triclinic silver chromium oxide AgCrO4 (space group P-1), temperature: 300 / HSE06 hybrid DFT (remark: without scattering by spins) / lattice thermal conductivity in its best direction at 300 K by the Boltzmann equation in HSE06: 1.83 W/(m K) / mean lattice thermal conductivity with one isotope of each element at 300 K by the Boltzmann equation in HSE06: 1.23 W/(m K) / lattice thermal conductivity along a at 300 K by the Boltzmann equation in HSE06: 0.85 W/(m K) / lattice thermal conductivity along b at 300 K by the Boltzmann equation in HSE06: 0.95 W/(m K) / lattice thermal conductivity along c at 300 K by the Boltzmann equation in HSE06: 1.05 W/(m K)
rock-salt MgO, temperature: 300 / HSE06 hybrid DFT / lattice thermal conductivity in its best direction at 300 K by the Boltzmann equation in HSE06: 54.32 W/(m K) / mean lattice thermal conductivity with one isotope of each element at 300 K by the Boltzmann equation in HSE06: 61.04 W/(m K) / share of the heat-carrying phonons' scattering that is by four-phonon collisions at 300 K by the Boltzmann equation in HSE06: 10.6 % / free path beyond which half of the heat is carried at 300 K by the Boltzmann equation in HSE06: 41.8 nm / lattice thermal conductivity along a at 300 K by the Boltzmann equation in HSE06: 54.32 W/(m K) / lattice thermal conductivity along b at 300 K by the Boltzmann equation in HSE06: 54.32 W/(m K); vs expt.: thermal conductivity 36 W/(m K) (cubic)
triclinic lutetium molybdenum oxide LuMoO4 (space group P-1), temperature: 300, grain: 20 / HSE06 hybrid DFT / lattice thermal conductivity in its best direction at 300 K by the Boltzmann equation in HSE06: 8.77 W/(m K) / mean lattice thermal conductivity with one isotope of each element at 300 K by the Boltzmann equation in HSE06: 7.27 W/(m K) / share of the heat-carrying phonons' scattering that is by four-phonon collisions at 300 K by the Boltzmann equation in HSE06: 3.9 % / free path beyond which half of the heat is carried at 300 K by the Boltzmann equation in HSE06: 40.7 nm / lattice thermal conductivity along a at 300 K by the Boltzmann equation in HSE06: 7.55 W/(m K) / lattice thermal conductivity along b at 300 K by the Boltzmann equation in HSE06: 7.60 W/(m K)
2H-SnS2 (space group P-3m1), temperature: 300 / HSE06+D3 / lattice thermal conductivity in its best direction at 300 K by the Boltzmann equation in HSE06: 16.47 W/(m K) / mean lattice thermal conductivity with one isotope of each element at 300 K by the Boltzmann equation in HSE06: 12.30 W/(m K) / share of the heat-carrying phonons' scattering that is by four-phonon collisions at 300 K by the Boltzmann equation in HSE06: 3.7 % / free path beyond which half of the heat is carried at 300 K by the Boltzmann equation in HSE06: 61.9 nm / lattice thermal conductivity along a at 300 K by the Boltzmann equation in HSE06: 16.47 W/(m K) / lattice thermal conductivity along b at 300 K by the Boltzmann equation in HSE06: 16.47 W/(m K); vs expt.: SnS2 (P-3m1): thermal conductivity 3.45 W/(m K) (nanostructure, 16 nm, in the basal plane, 295 K, microfabricated thermoelectric measurement platform)
ilmenite-type MgGeO3 (space group R-3) / HSE06 hybrid DFT / lattice thermal conductivity in its best direction at 300 K by the Boltzmann equation in HSE06: 17.58 W/(m K) / rise in the lattice thermal conductivity in HSE06 at 300 K with one isotope of each element: 2.6 %
gamma-Mg2GeO4 / HSE06 hybrid DFT / lattice thermal conductivity in its best direction at 300 K by the Boltzmann equation in HSE06: 31.18 W/(m K)
Sr2Zr7O16 (space group R-3), temperature: 300 / HSE06 hybrid DFT / lattice thermal conductivity in its best direction at 300 K by the Boltzmann equation in HSE06: 6.40 W/(m K) / mean lattice thermal conductivity with one isotope of each element at 300 K by the Boltzmann equation in HSE06: 5.77 W/(m K) / share of the heat-carrying phonons' scattering that is by four-phonon collisions at 300 K by the Boltzmann equation in HSE06: 3.8 % / free path beyond which half of the heat is carried at 300 K by the Boltzmann equation in HSE06: 36.1 nm / lattice thermal conductivity along a at 300 K by the Boltzmann equation in HSE06: 5.43 W/(m K) / lattice thermal conductivity along b at 300 K by the Boltzmann equation in HSE06: 5.43 W/(m K)
monoclinic SnAsN3 (space group P21) / HSE06 hybrid DFT / lattice thermal conductivity in its best direction at 300 K by the Boltzmann equation in HSE06: 12.12 W/(m K) / rise in the lattice thermal conductivity in HSE06 at 300 K with one isotope of each element: 1.1 %
tetragonal CaB2C2 (space group I4/mcm) / HSE06 hybrid DFT / lattice thermal conductivity in its best direction at 300 K by the Boltzmann equation in HSE06: 47.13 W/(m K) / rise in the lattice thermal conductivity in HSE06 at 300 K with one isotope of each element: 11.9 %
orthorhombic Bi2SiO5 (space group Cmc21) / HSE06 hybrid DFT / lattice thermal conductivity in its best direction at 300 K by the Boltzmann equation in HSE06: 3.08 W/(m K)
Ba4Cu2O7 (space group P21/c), temperature: 300 / HSE06 hybrid DFT / lattice thermal conductivity in its best direction at 300 K by the Boltzmann equation in HSE06: 3.37 W/(m K) / mean lattice thermal conductivity with one isotope of each element at 300 K by the Boltzmann equation in HSE06: 3.31 W/(m K) / share of the heat-carrying phonons' scattering that is by four-phonon collisions at 300 K by the Boltzmann equation in HSE06: 5.8 % / free path beyond which half of the heat is carried at 300 K by the Boltzmann equation in HSE06: 42.8 nm / lattice thermal conductivity along a at 300 K by the Boltzmann equation in HSE06: 3.19 W/(m K) / lattice thermal conductivity along b at 300 K by the Boltzmann equation in HSE06: 3.37 W/(m K)
CuBeGaSe3 (space group Cm) / HSE06 hybrid DFT / lattice thermal conductivity in its best direction at 300 K by the Boltzmann equation in HSE06: 10.94 W/(m K) / rise in the lattice thermal conductivity in HSE06 at 300 K with one isotope of each element: 1.7 %